First-principles data

Task: estimate the DFT-PBEsol result for VNbC₂ (P4/mmm).
Answer: Debye characteristic temperature from elastic data 852.6 K

Q: What does DFT-PBEsol give for Sn9Si7 (Cmm2)?
A: The distance from Sn to its farthest first-shell neighbor is 2.775 Å.

Q: What does DFT-PBEsol give for Ti₂NBr (P-6m2) (-2% (0001) biaxial strain)?
A: The strain component in the direction normal to (0001) is 0.855 %.

Task: estimate the DFT-PBEsol result for Au₄N₃Cl₃ (C2).
Answer: volume 18.7 Å3/atom

Task: estimate the HSE06@PBE result for ordered Sn₀.₅Si₀.₅C (P3m1).
Answer: calculated energy gap 1.85 eV

Task: estimate the GLLB-SC result for BaSr₂MgGe₂O₈ (P-3m1) (-4.5% (0001) biaxial strain) (remark: doubtful).
Answer: direction-averaged hole mass mh (harmonic mean) 1.458 m_e

Task: estimate the WC result for CsKSnCl₆ (F-43m) (remark: doubtful).
Answer: direction-averaged hole mass mh (harmonic mean) 1.905 m_e

Q: What does DFT-PBEsol give for InGaScAlO6 (Cm) (+2.4% biaxial strain in the (001) plane, other dimensions held)?
A: The direction-averaged hole mass mh (harmonic mean) is 2.746 m_e, the strain energy Es is 13.81 meV/atom and the avg. in-plane stress (+ = tension) is 7.829 GPa.

In experiments on unstrained SnO2 (rutile, P42/mnm), the highest zone-centre phonon is 776 cm⁻¹ (B2g Raman).
Q: What does rigid-ion Morse (force field) give for rutile tin dioxide (P4₂/mnm) (+2% (110) biaxial strain) (remark: without LO-TO splitting)?
A: The maximum zone-center phonon frequency (no LO-TO splitting) is 828 cm^-1.

Task: estimate the DFT-PBE result for Cu₃CSe (Pmmm) (+1.5% strain along [100], no Poisson relaxation).
Answer: electronic density of states near the Fermi level (within about 0.2 eV) 0.810 states/eV per atom, strain energy Es 1.149 meV/atom and uniaxial stress (tension positive) 1.623 GPa

Q: What does DFT-PBE give for Zn5STe4 (R3m)?
A: The direction-averaged hole mass mh (harmonic mean) is 0.192 m_e.

Q: What does PET-MAD-S 1.6+D3(BJ) (machine-learned potential) give for ordered Al₀.₂₅Ga₀.₇₅Sb (P-43m)?
A: The volume is 28.6 Å3/atom.

Q: What does DFT-PBEsol give for LaPdFeGe2 (F222) (-0.8% biaxial strain in the (001) plane)?
A: The calculated energy gap is 0.00 eV.

Q: What does vdW-DF give for MgZn₅O₆ (P3m1) (remark: doubtful: the differences between the cells may be largely numerical noise or rounding)?
A: The average electron effective mass is 0.22 m_e.

Task: estimate the DFT (LDA) result for Ti₃IrSi₄ (Pm) (-3% strain along [001], no Poisson relaxation).
Answer: electronic density of states near the Fermi level (within about 0.2 eV) 0.513 states/eV per atom, strain energy Es 9.061 meV/atom and uniaxial stress (tension positive) -7.292 GPa

In experiments on BiSI (Pnma), the band gap is 1.59 eV.
Q: What does HSE06@PBE give for demicheleite-(I) (bismuth sulfoiodide) (Pnma)?
A: The calculated energy gap is 2.50 eV.